Calculated properties

LiFeO2 in P4/mmm | r2SCAN+U | max. atomic moment 3.85 Bohr magnetons | μ_0M_s 0.00 T | energy of the lowest non-ferromagnetic order relative to the ferromagnetic state -252.2 meV per magnetic atom; vs measured: LiFeO2 (tetragonal, I41/amd): ordered moment 4.5 μB (for Fe, 77 K)
LiH2PO2 in C2/m | r2SCAN+rVV10 | ΔE_vac across an isolated layer 0.00 eV
ZrAg7F15 in Cm | r²SCAN | D_calc 5.72 g/cm3 | energy above the convex hull of competing phases 17 meV per atom | cohesive energy per atom 3.57 eV atom⁻¹
Pt2YbSi in Cmcm, NM calculation | r²SCAN | mean atomic volume 17.1 Å3/atom; vs measured: Pt2YbSi (Pnma): volume 16.80 Å³/atom (298 K, diffraction)
Ba2BeP2 in Ibam | GGA-PBE | D_calc 4.27 g/cm3 | energy above the convex hull of competing phases -22 meV per atom | cohesive energy per atom 3.80 eV atom⁻¹
NbTiLaO6 in C2 | GGA-PBE | mean atomic volume 13.4 Å3/atom
Pt3Sc5 in P63/mcm | r²SCAN | heat of formation -1.09 eV atom⁻¹
Sn4FeMg in I422 | GGA-PBEsol | D_calc 7.31 g/cm3 | density of states at the Fermi level 0.55 per eV per atom
SrCu4Sn2 in I4/mcm | GGA-PBE | magnetic moment per atom 0.00 μ_B/atom
MnNiGe in P4/nmm | r²SCAN | D_calc 7.66 g/cm3 | cohesive energy per atom 4.21 eV atom⁻¹ | density of states at the Fermi level 0.28 per eV per atom
FeO in I-4m2 | r2SCAN+rVV10 | theoretical bandgap 0.00 eV
ZnK2F4 in I-42m | r2SCAN+U | magnetic moment per atom 0.00 μ_B/atom